Calculated properties

HSE06@PBE run on Li2K2TeSe3 (P3m1), external pressure of 0.5 GPa finished: calculated Eg (direct) = 1.256 eV
HSE06 run on BiScLi2S4 (C2/m) finished: calculated Eg (direct) = 2.770 eV
HSE06@PBE run on GaIn2Sb3N6 (Cm) finished: calculated Eg (direct) = 1.662 eV
PBEsol run on cubic perovskite ZrBaO3, under biaxial strain of +1.6% in the (110) plane finished: calculated Eg (direct) = 3.126 eV; vs measured: unstrained ZrBaO3 (cubic perovskite, Pm-3m): smallest direct gap 4.86 eV (UV-visible transmittance)
PBE+D3 run on AlGa2N3 (P3m1), ordering with P3m1 symmetry, 17% of pairs unlike finished: calculated Eg (direct) = 2.420 eV; vs measured: AlGa2N3 (alloy, P63mc): band gap 4.09 eV (film, photoluminescence peak)
GW (G₀W₀@PBEsol) run on AlGa2P3 (P3m1) finished: calculated Eg (direct) = 2.844 eV
GW (G₀W₀@PBE) run on Ga4Se3S (P3m1) finished: calculated Eg (direct) = 1.807 eV
PBE run on LaBiAl2O6 (I-42m), -1.5% uniaxial strain along [001], other dimensions held finished: calculated Eg (direct) = 2.448 eV
GW (G₀W₀@PBE) run on B2 RbF finished: calculated Eg (direct) = 9.141 eV; vs measured: RbF (rock salt, Fm-3m): band gap 10.3 eV (mostly low-temperature values)
PBE0@PBE run on Cs2PNO6 (Pm), under biaxial strain of -1% in the (100) plane finished: calculated Eg (direct) = 5.895 eV
HSE06+D3(BJ) run on Hg3CdMg2O6 (R3), +2% biaxial strain in (0001), no Poisson relaxation finished: calculated Eg (direct) = 0.675 eV
GW (G₀W₀@PBE) run on GaN (P63/mmc), external pressure of 6 GPa finished: calculated Eg (direct) = 2.677 eV; vs measured: GaN (wurtzite, P63mc) at ambient pressure: band gap 3.3 eV
HSE06@PBE run on BiBaNa (P-62m), under biaxial strain of +0.75% in the (0001) plane finished: calculated Eg (direct) = 0.892 eV
HSE06@PBE run on Se2S (C2), -1% biaxial strain in the (001) plane finished: calculated Eg (direct) = 1.583 eV
r2SCANh run on ZnCdMg2S4 (Cm) finished: calculated Eg (direct) = 3.387 eV
LDA run on ZnMg3O4 (Pm-3m), external pressure of 20 GPa finished: calculated Eg (direct) = 4.614 eV